Compound  Symmetry  Case  Method  Remark  Result  measured
BeLi2GeSe4  I-4, no. 82  lattice parameters set to Li2BeSiSe4 values  r2SCAN+D3(BJ)  -  one-third of the trace of the high-frequency dielectric tensor 5.526; n_avg (long-wavelength limit, mean over directions) 2.351; signed birefringence (nε − nω) 0.080  -
pyrite TiO2  -  -  PBEsol+U  -  one-third of the trace of the high-frequency dielectric tensor 8.152; n_avg (long-wavelength limit, mean over directions) 2.855; signed birefringence (nε − nω) 0.000  TiO2 (P42/mnm): electronic permittivity 6.34 (average over crystal directions); TiO2 (phase not stated): refractive index 2.71, size of the birefringence 0.287 (single crystal)
ordered AlP0.2As0.6Sb0.2  R3m, no. 160  -  DFT (PBEsol)  doubtful  one-third of the trace of the high-frequency dielectric tensor 9.850; n_avg (long-wavelength limit, mean over directions) 3.139  -
GaAgSe2O8  C2/m, no. 12  -  HLE16  -  one-third of the trace of the high-frequency dielectric tensor 2.897; n_avg (long-wavelength limit, mean over directions) 1.702  -
GaPdZrLi  I-4m2, no. 119  -  r2SCAN+D3(BJ)-ATM  doubtful  one-third of the trace of the high-frequency dielectric tensor 19.22; n_avg (long-wavelength limit, mean over directions) 4.384  -
ordered Sc0.5In0.5N  P4/nmm, no. 129  -  r2SCAN+D3(BJ)  doubtful  one-third of the trace of the high-frequency dielectric tensor 8.479; n_avg (long-wavelength limit, mean over directions) 2.912  -
Fr2Se2S  Cmc2_1, no. 36  -  r2SCAN meta-GGA  -  one-third of the trace of the high-frequency dielectric tensor 3.902; n_avg (long-wavelength limit, mean over directions) 1.975  -
ordered Zn1.5Cd0.5OS  C2, no. 5  under biaxial strain of +2% in the (001) plane  DFT (PBEsol)  doubtful  one-third of the trace of the high-frequency dielectric tensor 6.414; n_avg (long-wavelength limit, mean over directions) 2.533  -
SnGe3C4  Amm2  -  r2SCAN meta-GGA  -  one-third of the trace of the high-frequency dielectric tensor 7.822; n_avg (long-wavelength limit, mean over directions) 2.797  -
Li4AgNBr2  R-3m, no. 166  lattice parameters set to NaLi4NBr2 values  r2SCAN meta-GGA  doubtful  one-third of the trace of the high-frequency dielectric tensor 4.590; n_avg (long-wavelength limit, mean over directions) 2.143  -
Na2TeO4  I-42m, no. 121  -  AM05  -  one-third of the trace of the high-frequency dielectric tensor 2.309; n_avg (long-wavelength limit, mean over directions) 1.520; signed birefringence (nε − nω) 0.014  -
Ba2NF  R-3m, no. 166  pressure: 4 GPa  r2SCAN meta-GGA  doubtful  one-third of the trace of the high-frequency dielectric tensor 4.984; n_avg (long-wavelength limit, mean over directions) 2.232  -